Compound  Space group  Functional  Result  measured
Cs4BaP6O18  P31c  DFT-r2SCAN  mean atomic volume 18 Å^3/atom  volume 18.15 Å³/atom (diffraction)
KNa2YBr6 (potassium sodium yttrium bromide)  R3  r²SCAN+rVV10  energy offset between the first and second valence bands 0.00 eV  -